We ran r²SCAN on CuNi$_{4}$Si$_{3}$Sr (Cmcm) (no spin) and found that its theoretical E$_{gap}$ is 0.0 eV.
As measured, CoF2 (P42/mnm) has a volume of 11.69 Å³/atom (diffraction). We ran r²SCAN+U on CoF$_{2}$ (I$\bar{4}$2d) and found that its average volume per atom is 22 Å3/atom.
We ran r²SCAN on F$_{7}$GaMgNa$_{2}$ weberite and found that its net spin moment is 0.0 μB per atom.
When BHf$_{2}$Lu$_{2}$S$_{3}$ (P6$_{3}$/mmc) is calculated with GGA-PBE, the heat of formation is -1.4 eV atom⁻¹.
When Ca$_{3}$FeO$_{5}$ (Immm) is calculated with r²SCAN+U, the theoretical E$_{gap}$ is 0.0 eV.
When O$_{6}$Ra$_{2}$SrW (I4/m) is calculated with r²SCAN, the net spin moment is 0.0 μB per atom.
When B$_{4}$Cr$_{4}$SiZn (Cmmm) is calculated with r²SCAN, the net spin moment is 0.2 μB per atom.
When Cs4CrAgAs2 (Imm2) is calculated with r²SCAN, the heat of formation is -0.4 eV atom⁻¹.
When Cl$_{4}$RbTi (Cmcm) is calculated with r²SCAN+U, the mass density is 2.64 g/cm^3 and the decomposition energy (negative if stable) is 50 meV atom⁻¹.
We ran GGA-PBE on PrRu2In2B (P4/mmm) and found that its heat of formation is -0.3 eV atom⁻¹.
We ran r²SCAN+U on Cs$_{2}$F$_{6}$NiV (Fm$\bar{3}$m) and found that its average volume per atom is 15 Å3/atom.
We ran r²SCAN+rVV10 on Na2C2O4 (P21/c) and found that its net spin moment is 0.0 μB per atom.
When Ba2AuBi (I4/mmm) is calculated with r²SCAN+rVV10, the heat of formation is -1.0 eV atom⁻¹.
When C$_{6}$CdCs$_{2}$FeN$_{6}$ (Fm$\bar{3}$m) is calculated with r²SCAN+rVV10, the B$_{0}$ is 57 GPa.
We ran r²SCAN on AlCoNi$_{2}$Se$_{4}$ (P1) and found that its min(E$_{non}$-FM) − E$_{FM}$ is -62 meV per magnetic atom.
We ran r²SCAN on BaMnP$_{2}$Zn (I$\bar{4}$m2) and found that its mass density is 4.98 g/cm^3, its decomposition energy (negative if stable) is 17 meV atom⁻¹ and its cohesive energy per atom is 3.63 eV atom⁻¹.
We ran r²SCAN on CsCuNpS$_{3}$ (Cmcm) and found that its largest atomic magnetic moment is 2.98 μ_B, its μ$_{0M}$ is 0.22 T and its min(E$_{non}$-FM) − E$_{FM}$ is 16 meV per magnetic atom.
We ran rev-vdW-DF2 on GeNBr (Pca21) and found that its theoretical monolayer E$_{g}$,dir − E$_{g}$ is 0.00 eV, its monolayer ionization potential is 6.93 eV, its vacuum level offset ΔE$_{vac}$ between the two sides of an isolated layer is 0.00 eV, its theoretical ΔE$_{g}$ (free-standing 1L − bulk) is 0.30 eV and its net sheet magnetisation of a free-standing layer is 0 μB per nm².
We ran GGA-PBE on dolomite-type B$_{2}$CrLuO$_{6}$ and found that its heat of formation is -2.6 eV atom⁻¹.
When As$_{2}$CaFe$_{2}$ (I4/mmm) is calculated with r²SCAN, the B$_{0}$ is 62 GPa.
We ran r²SCAN+U on KNaCoO3 (I4mm) and found that its net spin moment is 0.0 μB per atom.
We ran r²SCAN on BiCuF$_{6}$ (P2$_{1}$/c) and found that its average volume per atom is 15 Å3/atom.
When As$_{2}$FeLiO$_{7}$ (C2) is calculated with r²SCAN+U, the average volume per atom is 12 Å3/atom.
In the lab, CuO4Re (phase not stated) shows a density of 5.7 g/cm³. When CuO$_{4}$Re (I$\bar{4}$) is calculated with GGA-PBE, the mass density is 3.33 g/cm^3, the decomposition energy (negative if stable) is -59 meV atom⁻¹ and the cohesive energy per atom is 5.34 eV atom⁻¹.